First-principles data

Formula & Space group & Case & Functional & Remark & Result & expt. \\
\hline
Zn2SnGeN4 & I-4 & -0.5% uniaxial strain along [001] & PET-OMat-S+D3(BJ) (machine-learned potential) & - & mean lattice thermal conductivity at 300 K 41.53 W/(m K); lattice thermal conductivity across the c axis at 300 K 41.45 W/(m K); lattice thermal conductivity along the c axis at 300 K 41.70 W/(m K); mean lattice thermal conductivity at 300 K with a single isotope of each element 45.17 W/(m K) & - \\
SrCuSi & P-6m2 & on the lattice of SrGaSi & r²SCAN+D3(BJ) & - & density of states within about 0.2 eV of the Fermi level 0.580 states/eV per atom; mean Fermi velocity 5.074 10⁵ m/s & - \\
BaCa$_{2}$PBi & P4mm & - & PET-MAD-S 1.6 (machine-learned potential) & - & elastic constant C44 10.98 GPa; Poisson's ratio (Hill average) 0.269; longitudinal speed of sound in a polycrystal 3.472 km/s; transverse speed of sound in a polycrystal 1.953 km/s; elastic Debye temperature 191.2 K & - \\
ZnInAsSe & R3m & +0.5% biaxial strain in the (0001) plane & DFT (r2SCAN) & - & energy relative to the unstrained cell 0.419 meV/atom; mean in-plane stress, positive in tension 0.579 GPa & - \\
PdNiSn$_{4}$ & R-3m & cell parameters taken from CoNiSn$_{4}$ & DFT (PBEsol) & - & lowest optical phonon at the zone centre (negative if imaginary) 68.72 cm⁻¹ & - \\
NaMgAgF$_{6}$ & P312 & - & DFT (LDA) & doubtful: a missing or small moment may come from starting with too little spin, or none & density of states within about 0.2 eV of the Fermi level 1.051 states/eV per atom & - \\
rock-salt CdSe & - & (001)-plane biaxial strain: +1% & PET-OMat-S (machine-learned potential) & without LO-TO splitting & top optical phonon 93 cm-1 & unstrained CdSe (phase not stated): zone-centre TO phonon = 171 cm⁻¹ (77 K, A1, Raman scattering) \\
HfZr$_{4}$Cu & P4/mmm & - & PET-OMAD-S (machine-learned potential) & - & elastic constant C44 48.08 GPa; Poisson's ratio (Hill average) 0.390; longitudinal speed of sound in a polycrystal 3.870 km/s; transverse speed of sound in a polycrystal 1.642 km/s; elastic Debye temperature 202.4 K & - \\
Al$_{3}$N$_{2}$P & P3m1 & shear strain of +3% between the [0001] and [11-20] directions & optB88-vdW & - & density of states within about 0.4 eV of the Fermi level 0.047 states/eV per atom & - \\
V4GeSn3 & Amm2 & - & DFT (r2SCAN) & - & volume 19.4 Å³/atom & - \\
VFe4AlSi2 & R-3m & -0.75% biaxial strain in the (10-10) plane & DFT (r2SCAN) & without LO-TO splitting & top optical phonon 407 cm-1 & - \\
Bi2STeI2 & P3m1 & - & optPBE-vdW & - & elastic constant C13 8.64 GPa; elastic constant C33 19.98 GPa; elastic constant C44 5.78 GPa; Poisson's ratio (Hill average) 0.282 & - \\
NaRb$_{2}$TlBr$_{6}$ & R-3 & - & r²SCAN+rVV10 & - & volume 33.4 Å³/atom & - \\
Mg$_{5}$CdTe$_{2}$SSe$_{3}$ & Pmm2 & - & vdW-DF2 & doubtful: the cell and its end members may not have kept one structure & energy of mixing from Mg5CdS3Se3 and Mg5CdTe3Se3 in the Pmm2 structure 16.10 meV/atom & - \\
SrMg$_{2}$Cu$_{2}$ & Fmmm & - & DFT (r2SCAN) & - & volume 22.1 Å³/atom & - \\
SnTi$_{3}$S$_{8}$ & C2/m & - & HSE06+D3(BJ) & - & energy of formation -1.29 eV/atom & - \\
Mo2Co2PtNi & P4/mmm & - & hybrid DFT (HSE06) & - & density of states within about 0.2 eV of the Fermi level 0.520 states/eV per atom & - \\
rock-salt TaC & Fm-3m & -1.5% biaxial strain in the (110) plane & DFT (LDA) & - & volume 10.5 Å³/atom & unstrained TaC (Fm-3m): volume = 11.04 Å³/atom (diffraction) \\
InAl$_{3}$As$_{2}$SbP & Pm & - & HISS & - & volume 24.8 Å³/atom & - \\
Zr$_{3}$Sc$_{3}$Ru$_{2}$Rh$_{4}$ & I4/mmm & - & MACE-MPA-0 (machine-learned potential) & - & elastic constant C44 54.48 GPa; Poisson's ratio (Hill average) 0.329; longitudinal speed of sound in a polycrystal 5.325 km/s; transverse speed of sound in a polycrystal 2.688 km/s; elastic Debye temperature 347.1 K & - \\
TiSn$_{3}$O$_{8}$ & C222 & - & DFT (PBEsol) & - & shear modulus (Hill average) 49.15 GPa; Young's modulus (Hill average) 134.0 GPa; highest zone-centre vibration of the computed cell 757.9 cm⁻¹; energy of mixing from TiO2 and SnO2 in the I41/amd structure 16.82 meV/atom; Poisson's ratio (Hill average) 0.363; longitudinal speed of sound in a polycrystal 6.420 km/s & - \\
Ca$_{2}$Zr$_{2}$PbGeO$_{10}$ & P1 & - & SevenNet-l3i5 (machine-learned potential) & doubtful: the cell and its end members may not have kept one structure & energy of mixing from CaZrGeO5 and CaZrPbO5 in the P-1 structure 21.74 meV/atom & - \\
Mg$_{4}$Zn$_{4}$S$_{7}$Se & P3m1 & - & DFT (PBEsol) & - & mean electron mass 0.19 m_e & - \\
Mg$_{2}$Zr$_{2}$Al & I4/mmm & - & DFT (PBEsol) & - & density of states within about 0.2 eV of the Fermi level 0.603 states/eV per atom; shear modulus (Hill average) 38.69 GPa; Young's modulus (Hill average) 97.99 GPa; elastic constant C11 111.1 GPa; elastic constant C12 64.42 GPa; elastic constant C13 41.52 GPa & - \\